Calculations on TaNbP2 (space group Imm2, #44) (+2% (100) biaxial strain) with PET-OMat-S+D3(BJ) (machine-learned potential) yield a volume per atom of 16 A^3/atom.
With GGA-PBE, we obtain for K2AuNbO4 (space group P-6m2) a volume per atom of 18 A^3/atom.
Calculations on Hg (space group P6/mmm, #191) with GGA-PBE (remark: doubtful) yield a volume per atom of 29 A^3/atom. Experimentally, Hg (P21/c) has a volume of 45.13 Å³/atom (diffraction).
Calculations on Pb3Ge2Te5 (space group R-3m, #166) with PET-OMat-S (machine-learned potential) yield a volume per atom of 32 A^3/atom.